crystal, space group, case, method, remark, result, experiment
ScAgSe₂, "P2₁2₁2₁, #19", -, HSE06 hybrid DFT, -, calculated band gap 1.73 eV, -
Rb2LiVF6, Fm-3m, "Ni substituting for V, 1 in 4", r2SCAN meta-GGA, -, lattice constant a 8.175 Å; mean distance from the doped site to its 6 nearest neighbours 2.048 Å; change in volume per atom -0.046 %, -
RuIrCuAl, "P4mm, #99", "Ag-for-Cu substitution (Ag(Cu)), 1 out of 8", HSE06 hybrid DFT, -, density of states within about 0.4 eV of the Fermi level 0.492 states/eV per atom, -
MgHfPd₂, "P6₃/mmc, #194", "Au-for-Pd substitution (Au(Pd)), 1 out of 16", DFT (PBEsol), -, density of states within about 0.4 eV of the Fermi level 0.592 states/eV per atom, -
IrCuZn₆, "Pmm2, #25", -, r2SCAN meta-GGA, -, density of states within about 0.4 eV of the Fermi level 0.280 states/eV per atom, -
ordered Mo₁.₅W₁.₅Ir₂Ni, "Imm2, #44", -, r2SCAN meta-GGA, -, formation energy -0.02 eV/atom, -
Be₁₇Hf₂, "R3̄m, #166", -, r2SCAN+SOC, -, density of states within about 0.4 eV of the Fermi level 0.149 states/eV per atom, -
FeIr₃, "Pm3̄m, #221", "Cu-for-Fe substitution (Cu(Fe)), 1 out of 8", r2SCAN meta-GGA, -, lattice constant a 3.809 Å; mean distance from the doped site to its 12 nearest neighbours 2.702 Å; change in volume per atom -0.187 %, -
Ba₃Ga₂GeSi, "C2/c, #15", -, r2SCAN meta-GGA, -, volume 30.9 Å³/atom, -
Ti2WCu, P4/mmm, "(110) surface, 4.5 Å film", vdW-DF2, -, work function 3.89 eV, -
La₂YRhPd₂Sn₃, "Amm2, #38", -, DFT (PBEsol), without LO-TO splitting, highest zone-center phonon frequency 196 cm-1, -
Hf₃Ni₂Zn₉, "Immm, #71", "(010) surface plane, t_film = 9.1 Å", r2SCAN meta-GGA, -, surface energy 1.60 J/m2, -
Sr₄SbTe₂Cl, "I4/mmm, #139", "(100) surface plane, t_film = 16.3 Å", mBEEF, doubtful: it includes the strain energy of another functional's geometry, surface energy 0.31 J/m2, -
Co5Pt7, Cm, "Ir substituting for Co (site 4 of 5), 1 in 15", r2SCAN meta-GGA, -, substitution energy 0.42 eV, -
SrPbZn2O2S2, P3m1, "sheet, 1 layer", rev-vdW-DF2, -, formation energy -1.32 eV/atom, -
AgCu₇, "P4/mmm, #123", "(110) surface plane, t_film = 3.7 Å", DFT (PBEsol), -, calculated band gap 0.00 eV, -
ScNi₂P₂, "I4/mmm, #139", "neutral antisite Ni on the Sc sublattice (Ni(Sc)), 25-atom supercell, elemental reference states", HSE06 hybrid DFT, doubtful: it includes the strain energy of another functional's geometry, formation energy 3.73 eV, -
VMnAl₂, "F4̄3m, #216", -, SevenNet-0 (machine-learned potential), without LO-TO splitting, highest zone-center phonon frequency 351 cm-1, -
LaScPd₂, "P4/mmm, #123", "(110) surface plane, t_film = 7.2 Å", DFT-LDA, doubtful: it includes the strain energy of another functional's geometry, surface energy 1.13 J/m2, -
Zr₄GeC₂As, "P6̄m2, #187", -, HSE06 hybrid DFT, -, calculated band gap 0.00 eV, -
SrAuBi₂, "P4/nmm, #129", -, r2SCAN+SOC, doubtful: it includes the strain energy of another functional's geometry, formation energy -0.54 eV/atom, -
tantalum(IV) oxide, "P2₁/c, #14", "(010) surface plane, t_film = 9.6 Å", MACE-MPA-0 (machine-learned potential), -, surface energy 1.11 J/m2, -
Y₅Ir₄Ni, "P4/mmm, #123", -, SevenNet-0 (machine-learned potential), -, lowest optical phonon at the zone centre (negative if imaginary) 28.76 cm⁻¹, -
RbTlIn₂I₄, "P2/m, #10", "neutral antisite In on the Tl sublattice (In(Tl)), supercell of 32 atoms", HSE06 hybrid DFT, -, mean outward shift of the defect site's first shell of neighbours -0.018 Å; largest shift of a host atom 0.019 Å, -
Sr2Zr2Sb2OF2, I4/mmm, "(100) surface, 8.6 Å film", SOGGA, -, density of states within about 0.2 eV of the Fermi level 0.357 states/eV per atom, -
Sc₂HfNiCu₂Al₃, "Amm2, #38", "(010) surface plane, t_film = 12.0 Å", r2SCAN+rVV10, -, density of states within about 0.2 eV of the Fermi level 0.590 states/eV per atom, -
BaMoWO6, P312, -, r2SCAN meta-GGA, doubtful: the cell and its end members may not have kept one structure, energy of mixing from BaW2O6 and BaMo2O6 in the C2/m structure 28.78 meV/atom, -
ordered RbAuSe₀.₅Te₀.₅, "Amm2, #38", "(010) surface plane, t_film = 10.5 Å", PET-MAD-S 1.6 (machine-learned potential), "doubtful: the cells may differ in a second way, such as a distortion that only some of them made, so their differences needn't come from the stated change", surface energy 0.18 J/m2, -
Y₄PdAg₂Ga, "R3̄m, #166", "(101̄0) surface plane, t_film = 5.8 Å", HISS, -, work function 3.27 eV, -
TaIr, P4/mmm, -, r2SCAN+SOC, -, volume 15.8 Å³/atom, TaIr (Pmma): volume = 15.47 Å³/atom (diffraction)
RaF2, Fm-3m, -, HISS, -, calculated band gap 8.89 eV, -
YbGa, "Pm3̄m, #221", -, PET-OMat-S (machine-learned potential), -, bulk modulus 64 GPa, -